Simulation summary

Task: estimate the r²SCAN result for GaN with 41.7% cation-site Sc doping in the layered-hexagonal (h-BN-type) phase, layers held planar (lattice-matched in plane to wurtzite (0001), biaxially strained by -2%, one SQS supercell (Ga28Sc20N48)) (remark: not checked against measurements).
Answer: unit-cell dimension a 3.271 Å and c-axis lattice parameter 5.017 Å

Q: What does GGA-PBEsol give for wurtzite AlN with Mg on 16.7% of the cation sites and Ta on 8.33% of the cation sites ((0001) film at +3% biaxial strain, one quasi-random Al36Mg8Ta4N48 cell) (remark: not checked against measurements)?
A: The unit-cell dimension a is 3.284 Å and the c-axis lattice parameter is 4.878 Å.

Q: What does GGA-PBEsol give for ZB AlN containing 16.7% dysprosium (cation basis) (0 GPa, Al40Dy8N48 quasirandom supercell, single configuration) (remark: not checked against measurements)?
A: The unit-cell dimension a is 4.516 Å.

Task: estimate the r2SCAN+rVV10 result for layered hexagonal GaN, held flat (coherent with the wurtzite (0001) plane under +2% biaxial strain) (remark: not checked against measurements).
Answer: unit-cell dimension a 3.240 Å and c-axis lattice parameter 4.860 Å

Task: estimate the r²SCAN result for (Ca, Ta) co-doped layered hexagonal GaN with 25% Ca and 12.5% Ta on the cation sites, layers held flat (0 GPa, Ga30Ca12Ta6N48 quasirandom supercell, single configuration) (remark: not checked against measurements).
Answer: unit-cell dimension a 3.556 Å and c-axis lattice parameter 4.607 Å

Q: What does r2SCAN+rVV10 give for anatase TiO2:Ga,Cl (1 Ga replacing Ti, 1 Cl replacing O, 16-formula-unit cell) (lowest-energy config. found, stress σ = 0, s.g. P1, ideal anatase axes a ≤ b) (remark: not checked against measurements)?
A: The length of lattice vector a is 3.759 Å, the cell parameter along the b axis is 3.810 Å, the c-axis lattice constant is 9.687 Å, the V/f.u. is 34.69 Å^3 and the maximum deviation from 90° of the angles between lattice vectors is 0.4 degrees.

Task: estimate the r²SCAN result for polar o-Hf0.5Zr0.5O2 with 6.25% of the cations replaced by La and 1.56% of the O sites left vacant as compensation ((111)-oriented film at 0% biaxial strain, single Hf15Zr15La2O63 special quasirandom structure) (remark: not checked against measurements).
Answer: unit-cell dimension a 5.294 Å, unit-cell edge b 5.081 Å and c-axis lattice parameter 5.129 Å

Q: What does r²SCAN give for wz-AlN with a cation-site Lu concentration of 8.33% ((0001)-oriented film at +3% biaxial strain, single Al44Lu4N48 special quasirandom structure) (remark: not checked against measurements)?
A: The unit-cell dimension a is 3.255 Å and the c-axis lattice parameter is 4.906 Å.

Task: estimate the GGA-PBEsol result for polar o-Hf0.5Zr0.5O2 with 3.12% of the cations replaced by Ca and 1.56% of the O sites left vacant as compensation ((001)-oriented film at 0% biaxial strain, single Zr16Hf15CaO63 special quasirandom structure) (remark: not checked against measurements).
Answer: unit-cell dimension a 5.245 Å, unit-cell edge b 5.039 Å and c-axis lattice parameter 5.076 Å

Q: What does r²SCAN give for AlB2-type TaB2 (P6/mmm)?
A: The length of lattice vector a is 3.090 Å and the c-axis lattice parameter is 3.304 Å.
Experimentally, it has a = 3.085 Å (hexagonal).

Task: estimate the HSE result for oxygen-deficient wurtzite ZnO (2.08% of O sites vacant, no charge compensation) (no external stress, supercell composition Zn48O47) (remark: not checked against measurements).
Answer: unit-cell dimension a 3.242 Å and c-axis lattice parameter 5.209 Å

Task: estimate the r2SCAN+rVV10 result for TiO2 in the rutile structure with Zn on 1 of the Ti sites and 1 O site left vacant in 8 formula units (lowest-energy config. found, stress = 0, SG Cm, ideal rutile axes, a ≤ b) (remark: not checked against measurements).
Answer: length of lattice vector a 4.605 Å, cell parameter along the b axis 4.605 Å, c-axis lattice constant 2.977 Å, V/f.u. 31.55 Å^3 and maximum deviation from 90° of the angles between lattice vectors 1.7 degrees

Task: estimate the GGA-PBEsol result for Mg-doped wurtzite Al0.75Sc0.25N with 6.25% cation substitution and compensating N vacancies on 2.08% of N sites (0 GPa, Al33Sc12Mg3N47 quasirandom supercell, single configuration) (remark: not checked against measurements).
Answer: unit-cell dimension a 3.254 Å and c-axis lattice parameter 4.980 Å

Task: estimate the GGA-PBEsol result for B2 ScAl (Pm-3m).
Answer: length of lattice vector a 3.345 Å
Experimentally, it has a = 3.388 Å.

Q: What does HSE give for polar orthorhombic (Pca21) Hf0.5Zr0.5O2 with Ce on 9.38% of the cation sites (0 GPa, Zr15Hf14Ce3O64 quasirandom supercell, single configuration) (remark: not checked against measurements)?
A: The unit-cell dimension a is 5.285 Å, the unit-cell edge b is 5.084 Å and the c-axis lattice parameter is 5.114 Å.

Q: What does DFT-LDA give for B-doped rocksalt Al0.67Sc0.33N with 2.08% of the cation sites substituted (0 GPa, Al31Sc16BN48 quasirandom supercell, single configuration) (remark: not checked against measurements)?
A: The unit-cell dimension a is 4.179 Å.

Q: What does GGA-PBEsol give for polar o-Hf0.5Zr0.5O2 with 3.12% of the cations replaced by Ba and 1.56% of the O sites left vacant as compensation ((001)-oriented film at 0% biaxial strain, single Zr16Hf15BaO63 special quasirandom structure) (remark: not checked against measurements)?
A: The unit-cell dimension a is 5.262 Å, the unit-cell edge b is 5.037 Å and the c-axis lattice parameter is 5.084 Å.

Task: estimate the DFT-LDA result for wz-GaN with a cation-site B concentration of 8.33% ((0001)-oriented film at +1% biaxial strain, single Ga44B4N48 special quasirandom structure) (remark: not checked against measurements).
Answer: unit-cell dimension a 3.132 Å and c-axis lattice parameter 5.034 Å

Q: What does r2SCAN+rVV10 give for wz-GaN with a cation-site La concentration of 8.33% ((0001)-oriented film at -1% biaxial strain, single Ga44La4N48 special quasirandom structure) (remark: not checked against measurements)?
A: The unit-cell dimension a is 3.216 Å and the c-axis lattice parameter is 5.282 Å.

Q: What does GGA-PBEsol give for polar orthorhombic (Pca21) HfO2 with Ta on 3.12% of the cation sites and N on 1.56% of the anion sites (stress-free, one quasi-random Hf31TaO63N cell) (remark: not checked against measurements)?
A: The unit-cell dimension a is 5.227 Å, the unit-cell edge b is 5.013 Å and the c-axis lattice parameter is 5.041 Å.

Task: estimate the GGA-PBEsol result for wurtzite AlN with 16.7% Mg and 16.7% Hf on the cation sublattice ((0001)-oriented film at +2% biaxial strain, single Al32Mg8Hf8N48 special quasirandom structure) (remark: not checked against measurements).
Answer: unit-cell dimension a 3.309 Å and c-axis lattice parameter 4.904 Å

Q: What does r2SCAN+rVV10 give for wurtzite Ga0.75Sc0.25N with In on 8.33% of the cation sites (stress-free, one quasi-random Ga32Sc12In4N48 cell) (remark: not checked against measurements)?
A: The unit-cell dimension a is 3.295 Å and the c-axis lattice parameter is 5.239 Å.

Task: estimate the HSE result for polar orthorhombic (Pca21) Hf0.5Zr0.5O2 with Si on 6.25% of the cation sites (0 GPa, Hf15Zr15Si2O64 quasirandom supercell, single configuration) (remark: not checked against measurements; the polar phase is strongly distorted).
Answer: unit-cell dimension a 5.319 Å, unit-cell edge b 5.028 Å and c-axis lattice parameter 5.054 Å

Task: estimate the GGA-PBEsol result for D022 niobium trialuminide (Al3Ti-type structure).
Answer: length of lattice vector a 3.823 Å and c-axis lattice parameter 8.5681 Å
Experiment gives it a = 3.844, c = 8.605 Å (D022).